First-principles data

r2SCAN+D3(BJ) gives Cu₂ZnSnO₄ (space group P4mm, tetragonal) (under 3 GPa) a unit-cell parameter a of 3.798 Å, a cell length c of 6.997 Å, a ρ_calc of 6.174 g cm⁻³, an average nearest-neighbour interatomic distance of 1.973 Å, a minimum first-shell distance around Zn of 1.988 Å and a distance from zinc to the furthest atom in its first coordination sphere of 1.988 Å.
PET-OMat-S (machine-learned potential) gives Cu2AuAl (space group Fm-3m) (at 5 GPa) (remark: without LO-TO splitting) a highest optical phonon frequency at Γ of 243 cm-1.
PBE gives ZrCo₆Ge₆ (space group P6/mmm, hexagonal) (+2% equibiaxial strain in (0001)) a unit-cell parameter a of 5.168 Å, a cell length c of 7.687 Å, a ρ_calc of 8.223 g cm⁻³, an average nearest-neighbour interatomic distance of 2.451 Å, a minimum first-shell distance around Co of 2.431 Å and a distance from cobalt to the furthest atom in its first coordination sphere of 2.675 Å. In experiments on unstrained ZrCo6Ge6 (P6/mmm), a = 5.061, c = 7.808 Å (single crystal, X-ray diffraction) and the density is 8.45 g/cm³.
LDA gives zinc-blende InP (space group F-43m) a birefringence (ne − no) of 0.000.
PET-OMAD-S (machine-learned potential) gives TaSiC₂ (space group P3m1, trigonal) (applied [112̄0]–[11̄00] shear of +2.25%) an E_strained − E_unstrained of 2.459 meV/atom and a stress in shear of 2.845 GPa.
PBE predicts that AlSb (in the unit cell of GaSb) has a theoretical min. direct gap of 1.316 eV. Experimentally, unstrained AlSb (F-43m) has a smallest direct gap of 2.2 eV.
LDA gives Cd₃Zn₃STe₅ (space group Cm, monoclinic) (-1.5% (001) biaxial strain, out-of-plane dimension fixed) a theoretical E_gap of 0.72 eV.
rev-vdW-DF2 gives MoSn₃S₈ (space group R3̄m, rhombohedral) (-3.6% equibiaxial strain in (112̄0)) (remark: doubtful: differences from other cells or methods may come from unequal k-meshes, smearings or other settings) a total magnetic moment per atom of 0.10 μ_B/atom.
PBE+U gives Sr₂CuNi₂O₅ (space group Cmmm, orthorhombic) a ΔEf of -1.78 eV per atom.
PBE gives ZnHgSeTe (space group R3m, rhombohedral) (remark: doubtful) a Hill shear modulus of 14.58 GPa, an E_VRH of 39.09 GPa, a C11 of 58.96 GPa, a C12 of 31.07 GPa, a C13 of 27.84 GPa and a C33 of 78.36 GPa.
SevenNet-l3i5 (machine-learned potential) predicts that ordered Zr₀.₅Ti₀.₅Se₂ (space group P2₁/m, monoclinic) has a mean atomic volume of 22.5 Å3/atom. Measurements on Zr0.5Ti0.5Se2 (P2/m) find a volume of 23.13 Å³/atom (diffraction).
GLLB-SC predicts that Cs2LiGaH4F2 (space group C2/m) (+1% uniaxial strain along [001]) has a hole eff. mass (directional harmonic avg.) of 1.421 m0.
BLYP predicts that AlCu (space group P4/mmm, tetragonal) has a density of electronic states g(E) within roughly 0.2 eV on either side of the Fermi level of 0.324 states/eV per atom and a mean Fermi speed of 10.11 10⁵ m/s.
HSE06@PBE gives Ge₂HfSiN₄O₂ (space group P1, triclinic) (-1% [010] uniaxial strain) a theoretical min. direct gap of 4.328 eV.
WC predicts that TaVSe₅ (space group I4mm, tetragonal) has a theoretical E_gap of 0.00 eV.
PBEsol gives ordered InP₀.₅Sb₀.₅ (space group C222, orthorhombic) a mean atomic volume of 23.9 Å3/atom.
SevenNet-l3i5+D3(BJ) (machine-learned potential) predicts that TiSn2S3Se3 (space group P3m1) (-0.8% uniaxial strain along [1-100]) has an E_strained − E_unstrained of 0.411 meV/atom and an applied uniaxial stress (σ > 0 for tension) of -0.729 GPa.
PW91 gives HfNbN2 (space group Ama2) a density of electronic states g(E) within roughly 0.4 eV on either side of the Fermi level of 0.371 states/eV per atom.
PBE predicts that HfSnS₄ (space group Cmmm, orthorhombic) (-2% equibiaxial strain in (001)) (remark: doubtful) has a density of electronic states g(E) within roughly 0.2 eV on either side of the Fermi level of 0.092 states/eV per atom.
PBE gives PtTe2 (space group Pa-3) a ρ_calc of 10.00 g cm⁻³, an average nearest-neighbour interatomic distance of 2.754 Å, a unit-cell parameter a of 6.687 Å and a Pt-site bond length averaged over the 6 nearest neighbours of 2.754 Å. Experimentally, PtTe2 (moncheite, P-3m1) has a density of 10.16 g/cm³.
PBE gives Cd₃Zn₃Se₂Te₄ (space group P3m1, trigonal) (+2% [11̄00] uniaxial strain) a mean atomic volume of 30.7 Å3/atom.
HSE06@PBE gives PbSiO₄ (space group C222₁, orthorhombic) a theoretical E_gap of 2.85 eV.
PBE gives CdZn₅O₆ (space group Cm, monoclinic) (-1.5% equibiaxial strain in (010)) an E_strained − E_unstrained of 3.099 meV/atom and a half-trace of the in-plane stress tensor (compression negative) of -2.409 GPa.
PET-OMat-S (machine-learned potential) gives BaSnPCl (space group R3m, rhombohedral) a Hill shear modulus of 7.59 GPa, an E_VRH of 18.73 GPa, a C11 of 44.68 GPa, a C12 of 18.48 GPa, a C13 of 2.18 GPa and a C33 of 8.58 GPa.
PBE predicts that V₂O₅ (space group Cmmm, orthorhombic) has a ΔEf of -2.14 eV per atom. As measured, V2O5 (Pmmn) has a formation enthalpy of -373 kcal/mol (298 K).
PET-OMat-S+D3(BJ) (machine-learned potential) gives ordered ZnSe₀.₂Te₀.₈ (space group I4̄, tetragonal) a mean atomic volume of 27.0 Å3/atom.
PBE+D3(BJ) predicts that ZrPt3Se8 (space group P2/m) (at 6 GPa) has a mean atomic volume of 19.5 Å3/atom.
PBEsol predicts that a nanosheet of Ga₂BiSb₃Te₉ (in the unit cell of InGa₂Sb₃Te₉) (remark: doubtful) has an electron affinity of 4.79 eV.
LDA predicts that w-BN (space group P63mc) (-1.5% uniaxial strain along [0001]) has an effective mass of electrons of 0.40 m0.
PBE gives WTiO₄ (space group Cmmm, orthorhombic) (under 4 GPa) a density of electronic states g(E) within roughly 0.2 eV on either side of the Fermi level of 0.580 states/eV per atom.
AM05 predicts that ZrTaSiGe (space group Pmm2, orthorhombic) (under 16 GPa) has a theoretical E_gap of 0.00 eV.
LAK predicts that Hf₆FeTeS (space group P6̄, hexagonal) has a density of electronic states g(E) within roughly 0.2 eV on either side of the Fermi level of 0.577 states/eV per atom.